Calculated properties

Formula & Space group & Case & Method & Atomic volume [A^3/atom] & experimental value \\
\hline
IrAl$_3$ & #63 & - & HSE06 & 15.0 & - \\
tetragonal GeS2 & I-42d & - & r2SCAN+rVV10 & 23.2 & volume = 22.88 Å³/atom (diffraction) \\
Ti2MoAlN2 & Imm2 & at 12 GPa & HSE06 & 11.3 & - \\
Ag$_2$HgGeS$_2$Te$_2$ & #5 & -1.5% uniaxial strain along [010] & r2SCAN & 27.0 & - \\
CsNaAg$_2$Se$_2$ & #164 & - & WC & 25.9 & - \\
AgBaOH & #129 & - & r2SCAN & 16.1 & - \\
GaAl7N8 & P3m1 & - & SCAN & 10.5 & - \\
In$_5$PAs$_3$Sb & #160 & - & r2SCAN & 29.2 & - \\
MgIn$_2$ZnF$_6$ & #225 & - & rSCAN & 13.6 & - \\
Ta2RhAl3 & P63/mmc & - & PBEsol & 15.1 & - \\
SrThCl$_6$ & #148 & - & r2SCAN+D4 & 31.9 & - \\
AuInTe$_2$ & #160 & - & MACE-MPA-0 (machine-learned potential) & 35.6 & - \\